DFT results

We ran LDA on LaCuOTe in P4/nmm and found that its calculated energy gap is 1.36 eV. Experimentally, it has a band gap of 2.29 eV (powder, 293 K, diffuse reflectance).
When SnGe2SiO8 in C2 (-1.5% biaxial strain in the (100) plane) is calculated with PBE+D3(BJ), the calculated energy gap is 2.99 eV.
We ran HSE06 on TlGaSeTe in Cm and found that its calculated energy gap is 0.52 eV.
We ran HSE06 on hexagonal InAl2B3N6 in P-6m2 and found that its calculated energy gap is 0.00 eV.
We ran LDA on hexagonal SiGe in P-6m2 (ε_[11-20] = -1.6%, uniaxial) and found that its calculated energy gap is 0.00 eV. In experiments on Si0.5Ge0.5 (alloy, amorphous), the optical gap is 1.45 eV (film, hydrogenated a-Si,Ge:H, about 50 at.% Ge, glow discharge, Tauc plot).
We ran PBEsol on Ge3Si3N8 in Pm and found that its calculated energy gap is 3.15 eV.
When orthorhombic MgZrTiO5 in Amm2 ([100], [010] shear strain component = +3%) is calculated with PBEsol, the calculated energy gap is 3.03 eV.
We ran rev-vdW-DF2 on tetragonal CuPbO2 in P4mm and found that its calculated energy gap is 0.00 eV.